crystal, space group, system, functional, remark, result, experiment
MgCdSSe, "P3m1, no. 156", "(11-20) face, 12.5 Å film", revPBE, -, ionization potential 5.79 eV, -
gallium aluminum phosphide (GaAl₂P₃), "Imm2, no. 44", "(010) face, 17.5 Å film", DFT (PBE), -, mean distance to the nearest neighbour 2.368 Å; distance between the film's outermost nuclei 15.99 Å; shortest distance between two atoms 2.333 Å, -
Al₂AsSb, "R3m, no. 160", "neutral Sb vacancy (V_{Sb}), 28-atom cell, from the pure elements", MACE-MPA-0 (machine-learned potential), -, formation energy 2.42 eV, -
Zn₅S₂Te₃, "R3m, no. 160", -, PET-OMat-S+D3(BJ) (machine-learned potential), -, lowest optical phonon at the zone centre (negative if imaginary) 28.98 cm⁻¹, -
Te₅Se, "C2, no. 5", -, PET-OMAD-S+D3(BJ) (machine-learned potential), doubtful, energy of mixing from Te and Se in the P3121 structure -4.693 meV/atom, -
Li4GeS4, Cmcm, -, DFT (PBE), -, formation energy -1.05 eV/atom, -
orthorhombic silver(II) fluoride, -, "2D sheet, 2 layers", PBE+D3(BJ), -, cleavage energy 0.54 J/m2, -
MgSnGe₂O₄, "Amm2, no. 38", -, rVV10, doubtful: the cell and its end members may not have kept one structure, energy of mixing from MgSn3O4 and MgGe3O4 in the Amm2 structure 19.35 meV/atom, -
WMoSeTe₃, "P3m1, no. 156", "Bi replacing Se (Bi_{Se}), 1 in 4", DFT (PBEsol), doubtful: it includes the strain energy of another functional's geometry, substitution energy 2.20 eV, -
InGa2PAs2, I-4m2, "(100) surface, 4.0 Å film", HSE06@PBE, -, electron affinity 3.50 eV, -
tin dioxide (SnO₂), -, "slab model of the (110) surface, about 7 Å thick", DFT (PBE), -, ionization potential 6.75 eV, -
intermetallic MnFeNi, "I4mm, no. 107", -, SevenNet-l3i5 (machine-learned potential), -, shear modulus (Hill average) 105.3 GPa; Young's modulus (Hill average) 288.6 GPa; elastic constant C11 566.2 GPa; elastic constant C12 289.2 GPa; elastic constant C13 331.2 GPa; elastic constant C33 378.4 GPa, "MnFeNi (alloy, Fm-3m): shear modulus 76.1 GPa (293 K)"
magnesium cadmium zinc telluride (Mg₂CdZnTe₄), "Cm, no. 8", -, AM05, -, calculated widest gap near the Fermi level 1.320 eV; calculated gap between filled and empty levels 1.320 eV, -
niobium diboride (NbB₂), -, "slab model of the (11-20) surface, about 9 Å thick", DFT (PBEsol), -, lattice constant a 3.285 Å; lattice constant b 5.363 Å; mean distance to the nearest neighbour 1.974 Å; height between the outermost atoms 7.716 Å, -
NiCu4, -, "(001) film, about 11 Å thick ({311} on the underlying cubic axes), with Ag for the outermost Cu", BLYP, -, work function 3.77 eV, -
Ba2Bi3, Immm, "(010) surface, 3.9 Å film", revPBE+D3(BJ), doubtful: it includes the strain energy of another functional's geometry, surface energy 0.69 J/m2, -